Calculated properties

crystal  symmetry  case  method  remark  result  measured
Y2TiNbSi2  P-4m2  -  GGA-PBEsol  -  spin polarisation near the Fermi level 16.58 %; shear modulus (Hill average) 47.57 GPa; Young's modulus (Hill average) 123.5 GPa; elastic constant C11 134.8 GPa; elastic constant C12 100.3 GPa; elastic constant C13 69.14 GPa  -
tetragonal NiSn4  I4/mmm  -  SCAN  -  density of states within about 0.2 eV of the Fermi level 0.455 states/eV per atom  -
monoclinic Sc2GaAlN4  P2/m  +2% uniaxial deformation along [100], cell otherwise fixed  evGW@r²SCAN  -  calculated band gap 2.76 eV  -
zincblende MgTe  -  -  PET-OMat-S+D3(BJ) (machine-learned potential)  -  mean lattice thermal conductivity at 300 K 8.656 W/(m K); mean lattice thermal conductivity at 300 K with a single isotope of each element 8.919 W/(m K)  -
orthorhombic Cs4Au2SbP  Amm2  -  rMS-RPBEl  -  energy of formation -0.47 eV per atom  -
trigonal Hf2SnS2Se4  P3m1  -  r²SCAN+D3(BJ)  -  volume 24.6 Å³ per atom  -
rhombohedral LiAgBiAsO6  R3  -  SCAN  doubtful: it includes the strain energy of another functional's geometry  energy of formation -1.15 eV per atom  -
tetragonal SnGe4C  I-4m2  under 2 GPa pressure  HSE  -  volume 20.0 Å³ per atom  -
Cd6S5Te  Cm  -  HISS  -  calculated band gap 1.50 eV  -
Sn5Si2C  P3m1  at 8 GPa  GFN1-xTB (tight binding)  without LO-TO splitting  top optical phonon 773 cm⁻¹  -
orthorhombic Sr2OI2  Ibam  +2% biaxial strain parallel to (100)  r²SCAN  without LO-TO splitting  top optical phonon 439 cm⁻¹  -
CsRb2InBr4  P2/m  +1.2% uniaxial strain along [010]  r²SCAN  -  volume 42.2 Å³ per atom  -
4H-Ge  -  +3.6% (11-20) biaxial strain, out-of-plane dimension fixed  r²SCAN  without LO-TO splitting  top optical phonon 277 cm⁻¹  unstrained Ge (diamond type, Fd-3m): highest zone-centre phonon = 301 cm⁻¹ (Raman scattering)
tetragonal LiZnPO4  I-4  -  GGA-PBEsol  -  volume 11.9 Å³ per atom  LiZnPO4 (Cc): volume = 12.02 Å³/atom (diffraction)
LaCdAsO  P4/nmm  -  DD-RSH-CAM  -  calculated smallest direct gap 1.954 eV  -
A15 V3As  Pm-3n  -  r²SCAN  -  density 7.265 g/cm³; mean distance to the nearest neighbour 2.422 Å; lattice constant a 4.704 Å; mean distance from the As site to its 12 nearest neighbours 2.630 Å  a = 4.75 Å (powder)